DFT results

Crystal & Space group & System & experimental value & Theory & Remark & Result \\
\hline
(0001)-oriented α-Hf surface & - & 7.6-Å-thick slab & - & PET-OMat-S (machine-learned potential) & - & surface energy 1.85 J/m² \\
Ta3Nb2 & C2/m & - & - & MACE-MPA-0 (machine-learned potential) & - & bulk modulus 182 GPa \\
HfCoNiSi2 & I-4m2 & - & - & MACE-MPA-0 (machine-learned potential) & - & formation energy -0.76 eV per atom \\
(11-20)-oriented Sn2GePb surface & P3m1 & 9.2-Å-thick slab & - & PBE & - & density of states within about 0.2 eV of the Fermi level 0.376 states/eV per atom \\
SrInSn & P6_3/mmc & neutral vacancy on the Sn sublattice (V_Sn), pure-element reservoirs, 36-atom supercell & - & SevenNet-l3i5+D3(BJ) (machine-learned potential) & - & formation energy 1.05 eV \\
Li2CrF6 & P42/mnm & - & - & PBE+U & - & net magnetic moment 0.22 μB per atom \\
Ta4Nb2CN2 & P1 & - & - & PBE & doubtful: it includes the strain energy of another functional's geometry & formation energy -0.92 eV per atom \\
Zr2IrAuSn2 & R3m & (11-20) surface, 6.8 Å film & - & PBE & - & work function 4.23 eV \\
SnSb2Te4 & R-3m & - & a = 4.31, c = 41.7 Å (hR7, electron diffraction), density 6.493 g/cm³ (trigonal, calculated from lattice parameters) & r2SCAN+rVV10 & - & lattice constant a 4.341 Å; lattice constant c 42.07 Å; density 6.333 g/cm³; mean distance to the nearest neighbour 3.063 Å; mean spacing of the layers 14.02 Å \\
InGa3Se4 & Cm & atomically thin sheet, number of layers: 2 & - & r2SCAN+D3(BJ) & - & mean distance to the nearest neighbour 2.474 Å; height between the outermost atoms 13.22 Å; mean spacing of the layers 8.182 Å \\
In2TeSe & R3m & - & - & PBE+D4 & without LO-TO splitting & highest zone-center phonon frequency 208 cm⁻¹ \\
MgBe2As2 & P-3m1 & neutral vacancy on the Be sublattice (V_Be), pure-element reservoirs, 45-atom supercell & - & LDA & - & formation energy 1.06 eV \\
Ge2STe & Pm & neutral Te vacancy, 32-atom cell & - & HSE06@PBE & doubtful: the k-points may have missed a band edge, or a crossing of bands & calculated widest gap near the Fermi level 0.406 eV; calculated gap between filled and empty levels 0.406 eV \\
(001)-oriented CsAgCl2 surface & Cmcm & 8.7-Å-thick slab & - & RPBE+D3(BJ) & - & ionization potential 5.32 eV \\
TiPdSi2 & Pmc2_1 & - & - & PBEsol & - & density of states within about 0.4 eV of the Fermi level 0.477 states/eV per atom \\
TaSiAs & P4/nmm & - & - & r²SCAN & - & density of states within about 0.2 eV of the Fermi level 0.235 states/eV per atom \\
2H-MoTe2 & P63/mmc & sheet, 2 layers & MoTe2 (P63/mmc): electron affinity 4.14 eV (film, 5.6 nm, UPS valence edge combined with the Tauc gap) & HSE06@PBE & - & electron affinity 3.54 eV \\
Zn2InGa3O8 & Cm & - & - & MACE-MPA-0+D3(BJ) (machine-learned potential) & - & shear modulus (Hill average) 54.82 GPa; Young's modulus (Hill average) 147.9 GPa; highest zone-centre vibration of the computed cell 660.1 cm⁻¹ \\
HfZrSi2O8 & I-4m2 & - & - & LDA & - & density 5.935 g/cm³; mean distance to the nearest neighbour 1.700 Å; lattice constant a 6.545 Å; lattice constant c 5.929 Å; mean distance from Zr to its 8 nearest neighbours 2.178 Å; mean distance from Hf to its 8 nearest neighbours 2.167 Å \\
Sc2GeHfO7 & Cm & (010) surface, 4.4 Å film & - & HSEsol & - & calculated smallest direct gap 4.976 eV \\
CdHgTe2 & Pmc21 & (110) surface, 11.9 Å film & - & HSE06 & - & electron affinity 4.12 eV \\
NiO & Fm-3m & (001) surface, 12.3 Å film & NiO (NaCl type, Fm-3m): work function 5.55 eV & PBEsol & doubtful & work function 4.62 eV \\
(0001)-oriented dhcp Co surface & - & 18.2-Å-thick slab & - & rVV10 & - & net magnetic moment 1.62 μB per atom \\
MgCdSn2O6 & R3 & In substituting for Sn (site 2 of 2), 25% In & - & r²SCAN & doubtful & net spin moment of the cell 1.001 μB; largest spin moment on one atom 0.125 μB \\